Calculated properties

At the DD-PBE0 level, ordered Mg0.5Cd0.25Zn0.25O (Pm) shows a calculated largest E_g near the Fermi energy of 3.681 eV and a calculated energy separation between the highest filled and lowest empty states of 3.681 eV.
According to PET-MAD-S 1.6 (machine-learned potential), Pt6Ga8Si (R-3) has a B_0 of 143 GPa.
According to MACE-MPA-0 (machine-learned potential), CoNi2Zn (I4/mmm) has a ΔE_f of 0.0 eV atom⁻¹.
According to r2SCAN+D4, the B2CLu(100) surface (Pbam) (13.3 Å thick film) has a DOS within ~0.2 eV of E_F of 0.181 states/eV per atom.
According to HSE06, orthorhombic CoSe2 (Pnnm) has a DOS within ~0.2 eV of E_F of 0.685 states/eV per atom.
According to PBEsol+DMFT, the COTi4(110) surface (I41md) (4.9 Å thick film) has a largest persistent d-electron local moment in the paramagnet of 0.420 μ_B, a highest instantaneous on-site magnetic moment of the d electrons of 1.630 μ_B and a m*/m_band of 1.335.
At the MS-PBEl level, the BaPdSn(110) surface (P213) (10.0 Å thick film) shows a work function of 2.5 eV.
At the HSE06 level, the As2BaCrCu(100) surface (I-4m2) (8.1 Å thick film) shows a calculated band-gap energy of 0.0 eV.
At the r²SCAN level, the (10-10) surface of FeCoSi (P-62m) (20.3 Å film) shows a net spin moment of 1.1 μ_B/atom.
According to PBEsol, Pb replacing In (site 4 of 5) in GaIn5Se2Te4 (P3m1) (1 out of 15) has a DOS within ~0.4 eV of E_F of 0.423 states/eV per atom.
According to HSE06, AsMg8O2S5 (Cm) (pair in the far arrangement) has a calculated largest E_g near the Fermi energy of 1.449 eV, a calculated energy separation between the highest filled and lowest empty states of 1.175 eV, a net spin magnetisation per cell of 2 μ_B, a highest spin magnetic moment among all atomic sites of 0.469 μ_B and a defect pairing energy (negative when pairing is favourable) of 0.071 eV.
At the HISS level, the (311) surface of ScRh3 (Pm-3m) (5.8 Å film) shows a calculated band-gap energy of 0.0 eV.
At the PBEsol level, LaAu2Zn2 (I4/mmm) shows a ΔE_f of -0.5 eV atom⁻¹.
At the HSE06 level, a neutral Hf vacancy (next to 6 S) in a sheet of Hf2SnS5Se (27-atom cell, from the pure elements) shows a formation energy E_f of 7.4 eV.
According to r²SCAN, Al2As3B (Imm2) has a cell volume per atom of 20 Å^3/atom.
At the HSE06 level, a film, in (001) orientation, of Ga2Ge4La3 (approximately 8 Å thick, indexed in the ordered unit cell, with Zn on the outermost Ga sites) shows a calculated band-gap energy of 0.0 eV.
According to EV93, the AlPt6Y2(001) surface (C2/m) (6.0 Å thick film) has a DOS within ~0.2 eV of E_F of 0.602 states/eV per atom.
Experiment gives Cu4Ti (Pnma) a formation enthalpy of -27.65 kJ/mol (calorimetry). At the vdW-DF3-opt1 level, beta-Cu4Ti (remark: doubtful: it includes the strain energy of another functional's geometry) shows a ΔE_f of -0.1 eV atom⁻¹.
According to PBEsol, the (11-20) surface of Na4HgP2 (R-3m) (5.0 Å film) has a CBM depth below vacuum of 2.2 eV.
According to LDA, neutral antisite Se on the Ga sublattice (next to 1 Ga and 3 Se) in ordered GaSe0.5S0.5 (R3m) (28 atoms per supercell, pure elements as reference) (remark: doubtful: it includes the strain energy of another functional's geometry) has a formation energy E_f of 3.1 eV.
When TaGe2 (P6422) is measured, the volume is 15.79 Å³/atom (diffraction). At the HSE06 level, C40 TaGe2 (P6422) shows a cell volume per atom of 16 Å^3/atom.
At the HSE06+D3(BJ) level, Nb replacing Pt in PtTe2 (C2/m) (1 out of 12) (remark: doubtful: it includes the strain energy of another functional's geometry) shows a substitution energy E_sub of 0.7 eV.
At the HSE06 level, a neutral Ni monovacancy (site 1 of 3) in ordered LaNi2Ge0.5Si1.5 (P-4m2) (30 atoms per supercell, pure elements as reference) (remark: doubtful: it includes the strain energy of another functional's geometry) shows a formation energy E_f of 1.7 eV.
According to PBEsol, a neutral Ru-on-Te antisite (3-fold site) in Ru3Te8 (R-3) (33-atom cell, Ru-rich) has a formation energy E_f of 2.9 eV.